Crystal	Symmetry	Case	Method	Remark	Result	measured
Mg2Sn3ZnO6	Pm	-	DFT-LDA	doubtful	hole mass (harmonic mean over directions) 2.654 m_e	-
CaCu2SiSe3Te	Cm, monoclinic	Cm configuration, 44% heteroatomic pairs	PET-MAD-S 1.6 (machine-learned potential)	doubtful	shear modulus (Hill average) 12.73 GPa; Young's modulus (Hill average) 35.09 GPa; highest zone-centre vibration of the computed cell 413.7 cm⁻¹; energy relative to the Cm order with 54% unlike pairs 9.434 meV/atom; Poisson's ratio (Hill average) 0.379; longitudinal speed of sound in a polycrystal 3.691 km/s	-
Zr3S2Te2Se2	P1	P1 order with 60% unlike pairs	r2SCAN+D3(BJ)	-	volume 27 Å³ per atom	-
SrCaAu2Si2	P-3m1, trigonal	-	OFR2	-	volume 23 Å³ per atom	-
GeCu3O4	Pc, monoclinic	at the lattice parameters of SnCu3O4	r2SCAN meta-GGA	-	density of states within about 0.4 eV of the Fermi level 0.338 states/eV per atom; spin polarisation near the Fermi level -65.39 %; largest spin moment on one atom 0.325 μB	-
Au3AsS4	Pmn21	-	DFT (PBEsol)	doubtful: the gap is so narrow that the bands may be inverted	mean electron mass 0.60 electron masses	-
Ir2Pt3Cu2	R3m, rhombohedral	-	PET-OMat-S (machine-learned potential)	-	lowest optical phonon at the zone centre (negative if imaginary) 36.65 cm⁻¹	-
PbHg4S5	P3m1, trigonal	-	DFT (PBEsol)	-	energy of formation -0.2 eV per atom	-
Y2SeO6	I-42m, tetragonal	-3% equibiaxial strain in (110)	DFT (PBEsol)	doubtful	hole mass (harmonic mean over directions) 1.733 m_e	-
Hf4ZrS10	C2/m, monoclinic	[010]–[001] shear strain: +4.5%	B3PW91	-	calculated band gap 2.1 eV	-
C18H10Cl2	P-1, triclinic	pressurized to 6 GPa	HSE06+D3(BJ)	doubtful: the cell isn't fully relaxed	volume 8 Å³ per atom	C18H10Cl2 (P-1) at ambient pressure: volume = 10.80 Å³/atom (293 K, diffraction)
LiScTaCoCu2Al3	Pm	-	r2SCAN meta-GGA	-	elastic Debye temperature 375.3 K	-